When ordered SiSe₁.₅S₀.₅ in I2₁2₁2₁, No. 24 is calculated with r²SCAN+rVV10, the net magnetic moment μ is 0.00 Bohr magnetons per atom.

When Au₈Sc₆SrKGe₈ in P3, No. 143 is calculated with r2SCAN, the net magnetic moment μ is 0.00 Bohr magnetons per atom.

We ran r2SCAN on Hf2BP in P63/mmc and found that its E_form is -1.07 eV per atom.

When β-MoZnO₄ is calculated with HSE06, the computed direct gap Eg^dir is 3.57 eV and the computed Eg^SOC is 3.56 eV. In the lab, MoZnO4 (P2/c) shows a band gap of 3.22 eV (wolframite).

When AuPdO₂ in Pmmm, No. 47 is calculated with r2SCAN, the E_form is -0.27 eV per atom.

When CsIrO3 in P63/mmc is calculated with HSE06, the computed bandgap energy is 1.35 eV.

We ran r2SCAN on Li4BiCu3Sb6S14 in P3 and found that its V/N is 22.0 Å³ per atom.

We ran r2SCAN on the (112) surface plane of BeLi₂SiSe₄ in I4̄, No. 82 and found that its E_surf is 0.47 J/m2.

We ran r2SCAN on CaBi2O5 in Pbca and found that its E_form is -1.67 eV per atom.

We ran r2SCAN on the (013) surface plane of CoMnSc in Imma, No. 74 and found that its electron work function is 3.69 eV.

When an As_Se center in ordered BeSe₀.₇₅S₀.₂₅ in P6₃mc, No. 186 is calculated with r²SCAN, against HSE06's band edges, the depth of the defect's deepest level from the nearer band edge is 1.24 eV, the EA − EV is 1.24 eV, the defect capture barrier Eb (classical) is 3.00 eV and the E_peak of the acceptor emission is 2.25 eV.

When Sn3Te in P4/mmm is calculated with r²SCAN+rVV10, the net magnetic moment μ is 0.00 Bohr magnetons per atom.

When BeLi₂O₂ in Ibam, No. 72 is calculated with r2SCAN, the shear modulus G is 78 GPa and the modulus of elasticity in tension is 191 GPa.

We ran r²SCAN+U on TiMnLi₂O₄ in P4₁22, No. 91 and found that its shear modulus G is 37.6 GPa and its modulus of elasticity in tension is 101 GPa.

When VTi₂C₃ in P3̄m1, No. 164 is calculated with r2SCAN, the shear modulus G is 211 GPa and the modulus of elasticity in tension is 507 GPa.

We ran r2SCAN on La2Ni2S in R-3m and found that its E_form is -1.11 eV per atom.

We ran r2SCAN on the (100) surface plane of ZnBa₃O in I4/mcm, No. 140 and found that its r2SCAN energy change on adsorption of NH₃ without dissociation is -0.55 eV.

When SnSc₁₆Si₁₅O₅₆ in R3̄m, No. 166 is calculated with r2SCAN, the E_form is -3.32 eV per atom.

When Zr₈Ba₇O₂₄ in Pm3̄m, No. 221 is calculated with r2SCAN, the E_form is -3.46 eV per atom.

We ran r2SCAN on Nb₄NaC₂N₃ in R3̄m, No. 166 and found that its V/N is 11.4 Å³ per atom.

We ran r²SCAN+rVV10 on NiTb₁₈Pb₈I₁₈ in P3̄m1, No. 164 and found that its B0 is 26 GPa.

We ran r2SCAN on Hf₃Sr₄O₁₀ in I4/mmm, No. 139 and found that its density ρ is 7.05 g cm⁻³, its E_compound − E_competing phases is 30 meV per atom and its energy of cohesion is 6.76 eV per atom.

We ran HSE06 on Zr₂YO₅Cl in P2₁/c, No. 14 and found that its computed direct gap Eg^dir is 5.20 eV.

When the (013) surface plane of Y₂Ge₅ in Pmmn, No. 59 is calculated with r2SCAN, the electron work function is 4.18 eV.

We ran HSE06 on ZrBaSe₃ in Pnma, No. 62 and found that its computed direct gap Eg^dir is 0.94 eV and its computed Eg^SOC is 0.87 eV.

When the (110) surface of BaCdH4 in Pnma is calculated with r2SCAN, the E_surf is 0.35 J/m2.

We ran r2SCAN on GaMg₂Ge₂P₅ in C222₁, No. 20 and found that its V/N is 21.7 Å³ per atom.

When VSb₄S₈ in I4̄m2, No. 119 is calculated with r2SCAN, the density ρ is 3.82 g cm⁻³, the E_compound − E_competing phases is 99 meV per atom, the energy of cohesion is 3.34 eV per atom and the total DOS at the Fermi energy is 0.23 per eV per atom.

When interstitial He in Ni2PtGa3 in Cmmm is calculated with r2SCAN, the He-induced change in net cell magnetic moment (one atom added) is 0.00 μB.

When MoMnCa₂O₆ in P2₁/c, No. 14 is calculated with r²SCAN+U, the maximum atomic magnetic moment μ_max is 4.13 μB, the magnetic polarization J is 0.00 T and the min(E_non-FM) − EFM is -10 meV per magnetic atom.

When V5S8 in P63/mmc is calculated with r2SCAN (remark: the magnetic order is undecided), the maximum atomic magnetic moment μ_max is 1.74 μB, the magnetic polarization J is 0.15 T, the absolute spin polarisation at the Fermi level is 7 % and the min(E_non-FM) − EFM is 3 meV per magnetic atom. Experiment gives V5S8 (C2/m) an ordered moment of 1.5 μB (for V, neutron diffraction).

When Nb4CN2 in I4/mmm is calculated with PBEsol, the net magnetic moment μ is 0.00 Bohr magnetons per atom.